DFT results

When ScAlN<sub>2</sub> (Pmn2<sub>1</sub>, #31) is calculated with r²SCAN, the volume is 11.9 Å³ per atom.
When TiTaW2 (Cmm2) is calculated with SevenNet-0 (machine-learned potential), the volume is 16.7 Å³ per atom.
Experiment gives NaCuSe (P4/nmm) a volume of 19.11 Å³/atom (diffraction). We ran SevenNet-l3i5 (machine-learned potential) on NaCuSe (P4/nmm, #129) and found that its volume is 19.2 Å³ per atom.
We ran GGA-PBE on CuAu-ordered Ga<sub>2</sub>AsP and found that its volume is 22.2 Å³ per atom.
When V<sub>2</sub>Fe<sub>2</sub>BiAs (P-4m2, #115) is calculated with GGA-PBEsol, the volume is 15.1 Å³ per atom.
When MnFe<sub>2</sub>Ni<sub>3</sub> (Pmmm, #47) is calculated with GGA-PBEsol, the volume is 10.7 Å³ per atom.
We ran GGA-PBE on InAlN<sub>2</sub> (P3m1, #156) and found that its volume is 13.3 Å³ per atom.
We ran GGA-PBE on LaMg<sub>2</sub>In<sub>9</sub> (P-3m1, #164) and found that its volume is 26.4 Å³ per atom.
We ran r2SCAN+D4 on In<sub>2</sub>SeS (Cm, #8) and found that its volume is 28.2 Å³ per atom.
We ran SCAN on Mg<sub>6</sub>Sb<sub>3</sub>As (R-3m, #166) and found that its volume is 27.3 Å³ per atom.
When Sr<sub>4</sub>AlGaTa<sub>2</sub>O<sub>12</sub> (P4/m, #83) is calculated with GGA-PBEsol, the volume is 12.1 Å³ per atom.
In the lab, Ti2O3 (R-3c) shows a volume of 10.44 Å³/atom (diffraction). We ran MACE-MPA-0 (machine-learned potential) on corundum-type Ti2O3 (R-3c) and found that its volume is 10.6 Å³ per atom.
In the lab, Cs2SnI6 (Fm-3m) shows a volume of 43.67 Å³/atom (293 K, diffraction). When vacancy-ordered double perovskite cesium hexaiodostannate(IV) is calculated with PET-OMat-S (machine-learned potential), the volume is 48.7 Å³ per atom.
When Cd₃SSeTe (Imm2, #44) is calculated with PET-OMAD-S (machine-learned potential), the volume is 28.8 Å³ per atom.
When Mg<sub>6</sub>S<sub>3</sub>Te<sub>2</sub>Se (P31m, #157) is calculated with CHGNet 0.3.0 (machine-learned potential), the volume is 27.1 Å³ per atom.
Measurements on La2O3 (Ia-3) find a volume of 18.62 Å³/atom (diffraction). When hexagonal lanthanum(III) oxide (P-3m1, #164) is calculated with vdW-DF2, the volume is 17.8 Å³ per atom.
We ran GGA-PBE on InAlO<sub>3</sub> (Cm, #8) and found that its volume is 11.6 Å³ per atom.
We ran PET-MAD-S 1.6 (machine-learned potential) on chalcopyrite lithium gallium ditelluride and found that its volume is 29.9 Å³ per atom.
Experimentally, BiSI (Pnma) has a volume of 29.62 Å³/atom (diffraction). When demicheleite-(I) (bismuth thioiodide) is calculated with LDA, the volume is 29.0 Å³ per atom.
We ran PET-OMat-S (machine-learned potential) on FeB-type titanium monosilicide and found that its volume is 14.9 Å³ per atom.
When Bi<sub>2</sub>Te<sub>2</sub>Se (R-3m, #166) is calculated with PBE+D3(BJ), the volume is 31.7 Å³ per atom.
In the lab, Y2AlSi2 (Immm) shows a volume of 20.17 Å³/atom (diffraction). We ran PET-MAD-S 1.6 (machine-learned potential) on Y<sub>2</sub>AlSi<sub>2</sub> (Immm, #71) and found that its volume is 20.3 Å³ per atom.
When Si<sub>3</sub>Ge<sub>2</sub>C (Pm, #6) is calculated with GGA-PBE, the volume is 17.5 Å³ per atom.
When Sr<sub>6</sub>N<sub>2</sub>BiSb (Fm-3m, #225) is calculated with GGA-PBE, the volume is 28.7 Å³ per atom.
We ran GGA-PBEsol on In<sub>4</sub>GaP<sub>4</sub>As (Cm, #8) and found that its volume is 24.7 Å³ per atom.
We ran GGA-PBEsol on RuIn3 (P42/mnm) and found that its volume is 22.1 Å³ per atom.
When In<sub>2</sub>ScAlO<sub>6</sub> (R3, #146) is calculated with BLYP, the volume is 12.2 Å³ per atom.
When NiFePdCo (P31m, #157) is calculated with EAM (force field), the volume is 12.3 Å³ per atom.
When TiNbC<sub>2</sub> (P2/m, #10) is calculated with PET-OMAD-S (machine-learned potential), the volume is 10.5 Å³ per atom.
We ran r²SCAN on Al<sub>5</sub>P<sub>2</sub>As<sub>3</sub> (I-4m2, #119) and found that its volume is 21.9 Å³ per atom.
When GeLuScTiO6 (R3) is calculated with MACE-MPA-0 (machine-learned potential), the volume is 12.7 Å³ per atom.
In the lab, Sb2Te3 (R-3m) shows a volume of 31.97 Å³/atom (302 K, diffraction). When antimony tritelluride (R-3m, #166) is calculated with PET-OMat-S+D3(BJ) (machine-learned potential), the volume is 31.9 Å³ per atom.